DFT results

Compound  Symmetry  Case  Theory  Remark  Computed band gap [eV]  experimental value
(10-11)-oriented HfCu2 surface  P6/mmm  thickness t = 11.2 Å  HSE06  -  0.00  -
C14 Laves phase KNa2  -  -  HSE06  -  0.00  -
LiFePb2O6  -  (010) film, film thickness ~8 Å, plane indexed on the ordered lattice  BEEF-vdW  not the ground state  0.00  -
ordered Mg0.25Zn0.75SiN2  C2  -  HSE06  -  4.54  -
Hf2NbGa  -  (110) film, ~7 Å thick, outermost Ga replaced by In  HSE06  -  0.00  -
VRu  -  (110) film, with a thickness of about 8 Å  PBEsol+DMFT  -  0.00  -
ordered Cd0.5Zn0.5S0.5Se0.5  Pm  -  MS-PBEl  -  1.34  Cd0.5Zn0.5S0.5Se0.5 (wurtzite, P63mc): band gap 2.43 eV (film, 300 K, optical transmission)
(010)-oriented InAlTe3 surface  P2_1/c  thickness t = 4.1 Å  HSE12+SOC  -  2.60  -
(001)-oriented ScAu4 surface  I4/m  thickness t = 8.1 Å  r2SCAN  -  0.00  -
Na2ScSbSe3S  Pm  -  DD-r²SCANH  -  2.08  -
YPd6Zn5  -  (010) film, ~12 Å thick ({110} of the parent tetragonal lattice)  r2SCAN  -  0.00  -
(11-20)-oriented NaHS surface  R3m  thickness t = 11.1 Å  r2SCAN  -  3.83  -